Simulation summary

PBE run on CuAl2-type CrSb2 finished: N(E) within ~0.4 eV of E_F = 0.688 states/eV per atom, spin polarization P close to the Fermi level = 22.43 %, maximum spin magnetic moment on a single atom = 2.229 μ_B [experimental value: CrSb2 (orthorhombic marcasite, Pnnm): ordered moment = 1.9 μB (for Cr, neutron diffraction)]